Cu2 K1 S4 (space group No. 115) | r2SCAN meta-GGA | ΔHf: -0.33 eV atom⁻¹
Au3 Cs1 Se2 (space group No. 164) | r²SCAN+rVV10 | ΔHf: -0.48 eV atom⁻¹
Ga1 Sr1 Zn1 (space group No. 187) | r2SCAN meta-GGA | ΔHf: -0.41 eV atom⁻¹
1T-tantalum(IV) sulfide | r²SCAN+rVV10 | ΔHf: -1.19 eV atom⁻¹ [experiment: TaS2 (P63/mmc): formation enthalpy -354 kJ/mol (powder, Kubaschewski's thermochemical tables)]
LiPN2 (space group I-42d) | r2SCAN meta-GGA | ΔHf: -0.96 eV atom⁻¹
Sn3SeS2 (space group Cmc21) | r2SCAN meta-GGA | ΔHf: -0.47 eV atom⁻¹
C2 Sn1 Ti3 (space group No. 160) | r2SCAN meta-GGA | ΔHf: -0.87 eV atom⁻¹
Dion–Jacobson perovskite RbSr₂Nb₃O₁₀ | HSE06 hybrid DFT | ΔHf: -2.89 eV atom⁻¹
F6 Hg1 Sn1 (space group No. 148) | r²SCAN+rVV10 | ΔHf: -2.33 eV atom⁻¹
Be1 H3 Na1 (space group No. 167) | HSE06 hybrid DFT | ΔHf: -0.09 eV atom⁻¹
F6 Hg3 Po1 (space group No. 1) | rev-vdW-DF2 | ΔHf: -1.60 eV atom⁻¹
As1 Ge1 Na1 (space group No. 160) | r²SCAN+rVV10 | ΔHf: -0.35 eV atom⁻¹
Au1 Br1 Cl2 Rb1 (space group No. 12) | r²SCAN+rVV10 | ΔHf: -1.15 eV atom⁻¹
spinel FeRh₂S₄ | r2SCAN meta-GGA | ΔHf: -0.59 eV atom⁻¹
Bi1 O2 Rb1 (space group No. 166) | r2SCAN meta-GGA | ΔHf: -1.31 eV atom⁻¹
Ti2TcPt (space group Fm-3m) | DFT (PBEsol) | ΔHf: -0.74 eV atom⁻¹
B1 O5 Si1 Sm1 (space group No. 144) | r2SCAN meta-GGA | ΔHf: -3.22 eV atom⁻¹
SiN (space group Pnnm) | r2SCAN meta-GGA | ΔHf: -0.98 eV atom⁻¹
NaLaTi₂O₆ (sodium lanthanum titanate) (space group No. 146) | rev-vdW-DF2 | ΔHf: -3.22 eV atom⁻¹
GeTe (space group P63mc) | r²SCAN+rVV10 | ΔHf: 0.09 eV atom⁻¹ [experiment: GeTe (R3m): formation enthalpy -33.5 kJ/mol]
I5 In1 Li4 (space group No. 87) | r²SCAN+rVV10 | ΔHf: -1.14 eV atom⁻¹
K2SiOTe2 (space group Cmc21) | r2SCAN meta-GGA | ΔHf: -1.45 eV atom⁻¹
O4 Pt1 Si1 (space group No. 63) | DFT (PBE) | ΔHf: -1.38 eV atom⁻¹
Al4 B1 Be2 C3 (space group No. 166) | r2SCAN meta-GGA | ΔHf: -0.10 eV atom⁻¹